hybrid DFT (HSE06) predicts that Sr<sub>5</sub>PbTe<sub>6</sub> (space group P-31m, #162) has a volume of 37.6 Å³/atom.

r2SCAN+rVV10 predicts that C8H24N6NiO4 (space group P-1) has a volume of 7.7 Å³/atom. Measurements on it find a volume of 8.43 Å³/atom (296 K, diffraction).